BaPb3O4 (P-62c) by r2SCAN+rVV10 => direction-averaged hole mass mh (harmonic mean) 0.955 m_e
Ni2PdSn (#123) by PET-OMat-S (machine-learned potential) => minimum optical phonon frequency ω_min at the Γ point (imaginary modes negative) 114.9 1/cm
ordered Ba0.5Sr0.5Cl2 (#123) by AM05 => V/N 30.5 Å^3/atom
CoF6Ga (#148), external pressure of 7.5 GPa by r²SCAN => electronic density of states near the Fermi level (within about 0.2 eV) 0.625 states/eV per atom, spin polarization P close to the Fermi level -100 %, highest spin moment of any atom 3.240 Bohr magnetons
Cs2OsCl2Br4 (I4/mmm) by SevenNet-0 (machine-learned potential) (remark: without LO-TO splitting) => highest optical phonon frequency at Γ 284 1/cm
Au2Ta5V (#115) by MACE-MPA-0 (machine-learned potential) => V/N 16.9 Å^3/atom
Ag2Se2SnTe (#36), external pressure of 0.5 GPa by HSE => V/N 29.7 Å^3/atom
MnGa2Al6 (P-62c) by SOGGA => electronic density of states near the Fermi level (within about 0.4 eV) 0.320 states/eV per atom, energy per atom referenced to the P-62m-ordered phase with 0% unlike pairs 56.24 meV atom⁻¹
CdHg2S4Zn (#5) by optB88-vdW (remark: doubtful: it includes the strain energy of another functional's geometry) => total-energy difference E − E(ordered I-42m) -2.138 meV atom⁻¹
Hf7O16Pb2 (#148), +1.8% shear deformation between [1-100] and [0001] by HSE => average distance from each atom to its closest neighbor 2.105 Å, shortest O–neighbor distance in the first coordination shell 2.022 Å, longest O–neighbour distance in the first coordination sphere 2.755 Å
HNaTe (#129) by LDA => direction-averaged hole mass mh (harmonic mean) 0.742 m_e, median optical excitation energy 4.971 eV
AuCuSb (#216) by PET-OMat-S (machine-learned potential) => minimum optical phonon frequency ω_min at the Γ point (imaginary modes negative) 77.28 1/cm
Ag2O (#166) by vdW-DF2 => V/N 16.7 Å^3/atom; vs lab value: Ag2O (Pn-3m): volume 17.98 Å³/atom (diffraction)
MoNb3Ru2 (#123) by MS0 => computed VBM–CBM gap 0.00 eV
LuNiC2 (P4/nmm) by GGA-PBEsol => C33 410.1 GPa, C44 82.57 GPa, Hill-averaged Poisson ratio 0.270, longitudinal wave velocity of the polycrystalline aggregate 5.797 km/s, transverse sound velocity vt of the polycrystalline aggregate 3.252 km/s, Debye temperature from elastic wave velocities 489.9 K; vs lab value: LuNiC2 (monoclinic CDW superstructure, Cm): Debye temperature 500 K (single crystal, calorimetric, low temperature specific heat)
GeHfTi (#189), under uniaxial strain of +2% in the [11-20] direction by OFR2 => computed VBM–CBM gap 0.00 eV
SrB6 (Pm-3m), -0.75% uniaxial strain along [110] by r²SCAN => volumetric mass density 3.454 g/cm^3, average distance from each atom to its closest neighbor 1.895 Å, shortest B–neighbor distance in the first coordination shell 1.699 Å, longest B–neighbour distance in the first coordination sphere 1.759 Å, mean transverse normal strain 0.179 %; vs lab value: unstrained SrB6 (Pm-3m): density 3.42 g/cm³ (X-ray density)
CdKNaPSbZn (#156) by evGW@r2SCAN => computed lowest direct bandgap 1.109 eV, median optical excitation energy 4.015 eV
B3CHf4 (#221) by GGA-PBEsol (remark: doubtful: two programs disagree under PBEsol) => k at 589 nm 2.820
C2Pb2Ta3Ti (#156) by PET-OMat-S (machine-learned potential) => V/N 16.4 Å^3/atom
Mn4CoPtNi4 (P4/m) by LDA (remark: not the ground state) => magnetic moment 1.02 μ_B/atom
BiCu2O2Se2Y (#35), ordered variant in Cmm2 by PBEsol+U (remark: doubtful: it includes the strain energy of another functional's geometry) => total-energy difference E − E(ordered P4mm) 5.671 meV atom⁻¹
Au5Cr2Si (#55) by PBEsol+DMFT (remark: not the ground state) => largest persistent d-electron local moment in the paramagnet 4.201 Bohr magnetons, largest instantaneous d-electron local moment 4.306 Bohr magnetons
CoHf3NiSi4 (#8) by PET-OMat-S (machine-learned potential) => GH 61.82 GPa, Young's modulus E in the Hill approximation 164.7 GPa, Hill-averaged Poisson ratio 0.333, longitudinal wave velocity of the polycrystalline aggregate 5.132 km/s, transverse sound velocity vt of the polycrystalline aggregate 2.571 km/s, Debye temperature from elastic wave velocities 347.4 K